First-principles data

PET-MAD-S 1.6 (machine-learned potential) gives Pb2Hf2P3Cl3 in P-6m2 a lowest optical phonon at the zone centre (negative if imaginary) of -77.97 cm⁻¹.

r²SCAN gives Au<sub>4</sub>Pt in Im-3m (remark: doubtful) a density of states within about 0.2 eV of the Fermi level of 0.422 states/eV per atom.

PBE+D3(BJ) gives Nb2Se3Te in P3m1 a volume of 21.7 Å³ per atom.

LDA predicts that Sn<sub>5</sub>C in P3m1 has a volume of 27.1 Å³ per atom.

SevenNet-0 (machine-learned potential) predicts that HfSn<sub>2</sub>SiO<sub>8</sub> in Cmm2 has a lowest optical phonon at the zone centre (negative if imaginary) of 99.46 cm⁻¹.

AM05 predicts that Sb<sub>4</sub>Bi<sub>3</sub>Br<sub>3</sub> in C2/m has a density of states within about 0.2 eV of the Fermi level of 0.543 states/eV per atom.

PBE+D3(BJ) predicts that AlPS4 in P-42c has an energy of formation of -0.66 eV per atom.

HSE06@PBE predicts that ordered Cd<sub>0.25</sub>Zn<sub>0.75</sub>O in Cm (pressurized to 12 GPa) has a computed band gap of 2.01 eV. In experiments on Cd0.25Zn0.75O (alloy, P63mc), the band gap is 2.46 eV (film, near-band-edge luminescence).